Simulation summary

[DFT (r2SCAN)] GeSi₄C₂ [Cm, no. 8], neutral vacancy on the silicon sublattice (site 1 of 8), 42-atom cell (remark: doubtful: the result may have an error that comes from the set-up or the analysis): mean outward relaxation of the nearest neighbours around the defect = 0.071 Å
[r2SCAN+rVV10] WMo₂STe₅ [Cm, no. 8]: theoretical band gap = 0.89 eV
[r2SCAN+rVV10] Ir₄Ni [R3̄m, no. 166]: density of states N(E) averaged over approximately E_F ± 0.2 eV = 1.100 states/eV per atom
[r2SCAN+rVV10] trirutile-type magnesium tantalate, cobalt on the magnesium site, 1 in 4: total magnetization of the cell = 3 μB, largest atomic spin magnetic moment = 2.632 μB
[DFT (r2SCAN)] YPd3Al2 [P63/mmc], Zn substituting for Pd (4-fold site), 1 in 24: lattice constant a = 4.329 Å, lattice parameter c = 12.70 Å, mean dopant–neighbour distance over the 4 closest atoms = 2.656 Å, per-atom volume change ΔV/V_0 = 0.122 %
[DFT (r2SCAN)] hP12-tungsten diboride [P6₃/mmc, no. 194], silver on the tungsten site, 1 in 16: lattice constant a = 3.017 Å, lattice parameter c = 14.03 Å, mean dopant–neighbour distance over the 10 closest atoms = 2.450 Å, per-atom volume change ΔV/V_0 = 0.878 %
[HSE06@PBE] ordered PbS₀.₅Te₀.₅, freestanding sheet: theoretical band gap = 1.49 eV
[DFT (PBEsol)] Sc₂AsS (112̄0) [R3̄m, no. 166], 13.1 Å film: surface energy = 1.33 J/m2
[PBEsol+D3(BJ)] SrAu₂SnS₄ (100) [I222, no. 23], 12.9 Å film (remark: doubtful: it includes the strain energy of another functional's geometry): surface energy = 0.81 J/m2
[HISS] LaCuAuGe2 [I-4m2]: density of states N(E) averaged over approximately E_F ± 0.4 eV = 0.209 states/eV per atom
[DFT (PBEsol)] TiNbPdZn [P4mm, no. 99], neutral titanium on the palladium site, 32-atom cell, from the pure elements: formation energy = 1.52 eV
[DFT (r2SCAN)] BeZnSe₂ [Pmc2₁, no. 26]: Voigt–Reuss–Hill shear modulus = 40.34 GPa, VRH Young's modulus = 102.2 GPa, polycrystalline Poisson's ratio ν (Hill average) = 0.266, longitudinal wave velocity of the polycrystalline aggregate = 5.098 km s⁻¹, polycrystalline transverse sound velocity = 2.878 km s⁻¹, elastic-constant Debye temperature T_D = 352.3 K
[DFT (r2SCAN)] NiHfP2 [P4/nmm]: lattice constant a = 3.578 Å, lattice parameter c = 8.836 Å
[DFT (r2SCAN)] In5GaN5Sb [P3m1], neutral N vacancy (site 2 of 5), 36-atom cell: density of states N(E) averaged over approximately E_F ± 0.4 eV = 0.151 states/eV per atom
[hybrid DFT (HSE06)] CuTiGe (010) [Pnma, no. 62], 3.8 Å film: density of states N(E) averaged over approximately E_F ± 0.2 eV = 0.535 states/eV per atom
[DFT (PBEsol)] MgFeC₂O₆ [R3̄, no. 148], aluminum on the iron site, 1 in 4: density of states N(E) averaged over approximately E_F ± 0.4 eV = 0.260 states/eV per atom, spin polarisation near the Fermi level = -99.99 %, total magnetization of the cell = 11 μB, largest atomic spin magnetic moment = 3.251 μB
[DFT (PBEsol)] Hf₄Ti₂SiGe₃ [Cm, no. 8]: ΔE_f = -0.67 eV atom⁻¹
[hybrid DFT (HSE06)] NbTi₂SiC₄ [Pm, no. 6] (remark: doubtful: the cells may differ in a second way, such as a distortion that only some of them made, so their differences needn't come from the stated change): ΔE_f = -0.15 eV atom⁻¹
[PET-MAD-S 1.6 (machine-learned potential)] Zn5S3Se2 [Imm2]: mean atomic volume = 20.8 A^3/atom
[PET-OMat-S (machine-learned potential)] Ir₂ZnAl [P4/mmm, no. 123], manganese on the iridium site, 1 in 16: substitution energy E_sub = 0.54 eV
[r2SCAN+rVV10] ZnIn₆SiN₈ [P4̄2m, no. 111], aluminum on the silicon site, 1 in 4 (remark: doubtful: it includes the strain energy of another functional's geometry): substitution energy E_sub = 0.82 eV
[DFT (PBEsol)] Y2ZnGa3 [P3m1], (11-20) surface, 4.3 Å film: theoretical band gap = 0.00 eV
[HSE06+D3(BJ)] TaWV₂S₈ [P6̄m2, no. 187]: density of states N(E) averaged over approximately E_F ± 0.4 eV = 0.119 states/eV per atom, spin polarisation near the Fermi level = -18.64 %, largest atomic spin magnetic moment = 1.044 μB
[hybrid DFT (HSE06)] In₃B₂As₄Sb [P1, no. 1], germanium on the arsenic site (site 2 of 4), 1 in 16: theoretical width of the largest electronic gap close to E_F = 0.280 eV, theoretical E_LUMO − E_HOMO = 0.000 eV
[rMS-RPBEl] Fe₅BrO₈ [Pmm2, no. 25], far pair (remark: doubtful: the run may have ended in a false, metastable or unconverged electronic or spin state): density of states N(E) averaged over approximately E_F ± 0.4 eV = 0.472 states/eV per atom, spin polarisation near the Fermi level = -65.77 %, total magnetization of the cell = 32.78 μB
[SOGGA] YGe2NbO6 [Amm2], (010) surface, 9.3 Å film: theoretical band gap = 2.71 eV
[r2SCAN+SOC] Sc₄SbTe₃ (100) [I4/mmm, no. 139], 14.5 Å film: work function φ = 3.36 eV
[MACE-MPA-0+D3(BJ) (machine-learned potential)] ZrGeO4 [I41/amd]: compression modulus = 199 GPa [experiment: ZrGeO4 (I41/a): bulk modulus = 238 GPa (high-pressure angle-dispersive powder X-ray diffraction)]
[DFT (r2SCAN)] hafnium diantimonide (HfSb₂) [P4/nmm, no. 129], zirconium on the hafnium site, 1 in 8: density of states N(E) averaged over approximately E_F ± 0.4 eV = 0.326 states/eV per atom
[hybrid DFT (HSE06)] Sr₂Ag₃ZnAl₄ [C222, no. 21], gold on the silver site (4-fold site), 1 in 9: substitution energy E_sub = -0.97 eV
[HISS] thallium astatide (TlAt) [Fm3̄m, no. 225], (001) surface, 10.5 Å film: ionisation energy = 5.74 eV
[DFT (PBEsol)] VNiGe [Pnma], (110) surface, 9.3 Å film: density of states N(E) averaged over approximately E_F ± 0.2 eV = 0.971 states/eV per atom